Computed values

compound  space group  case  theory  atomic volume [Å^3/atom]  experimental value
PtSc2O4  Cmce  no spin  r²SCAN  12  -
zirconium titanium vanadium oxide (ZrTiVO6)  Pna2_1, no. 33  -  r2SCAN+U  10  -
strontium gallium oxide (SrGaO)  P2_1/m, no. 11  -  r²SCAN  18  -
BiPO4  P31m, no. 157  -  r²SCAN  14  BiPO4 (P21/m): volume 13.44 Å³/atom (diffraction)